When Au2Mg3PdSc3 (space group P-62m) is calculated with r²SCAN, the ε2 at 3 eV excluding the intraband (Drude) term is 8.2 and the ε2 at 5 eV excluding the intraband (Drude) term is 8.0.
We ran r²SCAN on AgSc6Te2 (space group Pnma) and found that its volume per atom is 24 A^3/atom. As measured, AgSc6Te2 (Pnma) has a volume of 23.34 Å³/atom (diffraction).
When KGaF4 (space group Pnma) is calculated with r²SCAN, the electron effective mass along the c axis is 0.54 mₑ, the effective mass of electrons along the crystallographic b axis is 0.56 mₑ and the electron effective mass along the a axis is 0.70 mₑ.
We ran r²SCAN+rVV10 on PbIn2NpBr8 (space group P2/m) and found that its effective electron mass along a* is 3.2 mₑ.
When MgZn2N2 (space group P-3m1) is calculated with r²SCAN, the Zn 3d PDOS per atom integrated over occupied states is 10, the centroid of the occupied Zn 3d PDOS (E_VBM = 0) is -6.57 eV, the N 2p PDOS per atom integrated over occupied states is 4.9 and the centroid of the occupied N 2p PDOS (E_VBM = 0) is -3.06 eV.
We ran r²SCAN on Al2O9SbSr3 (space group P-3m1) and found that its shear modulus G is 107 GPa, its elastic modulus is 265 GPa, its Poisson's ratio ν is 0.24, its mass density is 5.60 g cm⁻³, its incompressibility K is 173 GPa and its universal anisotropy is 0.15.
We ran r²SCAN on CoNi2Zn (space group Cmmm) and found that its ε2 at 0.5 eV excluding the intraband (Drude) term is 49, its ε2 at 0.75 eV excluding the intraband (Drude) term is 58, its ε2 at 1 eV excluding the intraband (Drude) term is 43, its ε2 at 1.25 eV excluding the intraband (Drude) term is 32, its ε2 at 1.5 eV excluding the intraband (Drude) term is 26 and its ε2 at 2 eV excluding the intraband (Drude) term is 20.
We ran r²SCAN+rVV10 on KTeTl (space group Pnma) and found that its volume per atom is 36 A^3/atom.